Within EAM (force field), monoclinic Ni5Co2Ag4 (space group Cm) is found to have a lowest optical phonon at the zone centre (negative if imaginary) of 81.07 cm⁻¹.
monoclinic PAs3Te6 (space group P2_1/m) was studied in PET-MAD-S 1.6 (machine-learned potential), where its lowest optical phonon at the zone centre (negative if imaginary) equals 15.34 cm⁻¹.
Within PET-OMat-S (machine-learned potential), trigonal Nb10Pb7 (space group P-31m) is found to have a shear modulus (Hill average) of 32.70 GPa, a Young's modulus (Hill average) of 88.03 GPa, an elastic constant C11 of 156.8 GPa, an elastic constant C12 of 90.71 GPa, an elastic constant C13 of 70.29 GPa and an elastic constant C33 of 107.9 GPa.
Within DFT (LDA), cubic Cu4Cd3SnBi4 (space group P-43m) is found to have a formation energy of 0.17 eV per atom.
Within HISS, cubic TiAu3 (space group Pm-3m) (remark: without LO-TO splitting) is found to have a highest zone-center phonon frequency of 187 cm⁻¹.
Ga7PAs2Sb4 (space group R3m) was studied in PET-OMAD-S (machine-learned potential), where its elastic constant C44 equals 26.58 GPa, its Poisson's ratio (Hill average) equals 0.271, its Vickers hardness (empirical estimate) equals 4.458 GPa, its longitudinal speed of sound in a polycrystal equals 4.185 km/s, its transverse speed of sound in a polycrystal equals 2.346 km/s and its elastic Debye temperature equals 263.9 K.
tetragonal CrCu2ZnN (space group P4/mmm) (-4.5% biaxial strain in the (001) plane, other dimensions held) was studied in DFT-PBEsol, where its density of states within about 0.2 eV of the Fermi level equals 0.482 states/eV per atom, its spin polarisation near the Fermi level equals 31.83 %, its largest spin moment on one atom equals 1.066 μB, its magnetocrystalline anisotropy (positive for an easy axis) equals -0.009 meV/atom, its magnetocrystalline anisotropy per volume (positive for an easy axis) equals -0.135 MJ/m³ and its orbital moment of the most magnetic element equals -0.009 μB.
Within DFT-PBEsol, tetragonal CaTiO3 (space group I4/mcm) (-4.5% biaxial strain in the (001) plane) is found to have a volume of 10.4 Å³ per atom. When unstrained CaTiO3 (I4/mcm) is measured, the volume is 11.76 Å³/atom (298 K, diffraction).
monoclinic Ti2Ta2Cr2C3 (space group C2/m) was studied in optB86b-vdW, where its density of states within about 0.2 eV of the Fermi level equals 0.447 states/eV per atom.
orthorhombic Ga4PAs3 (space group Amm2) was studied in GFN1-xTB (tight binding), where its volume equals 23.6 Å³ per atom.
trigonal CsPbInCl6 (space group P312) was studied in DFT-r2SCAN, where its volume equals 37.1 Å³ per atom.
Within DFT-PBEsol, tetragonal Al4RuCo4Ni (space group P4/mmm) (remark: doubtful) is found to have a net magnetic moment of 0.22 μB per atom.